First-principles data

compound, space group, case, method, result, experiment
KYAl8, C2/m, -, PET-OMAD-S (machine-learned potential), volume 20.9 Å³ per atom, -
LiAuF6 (lithium hexafluoroaurate), "R-3, #148", -0.8% biaxial strain in the (0001) plane, PBEsol, lattice constant a 5.030 Å; lattice constant c 13.72 Å; density 5.265 g/cm³; mean distance to the nearest neighbour 1.927 Å; shortest distance from F to its first shell of neighbours 1.911 Å; longest distance from F to its first shell of neighbours 2.041 Å, "unstrained LiAuF6 (R-3): a = 5.003, c = 13.716 Å (299 K, synchrotron powder XRD)"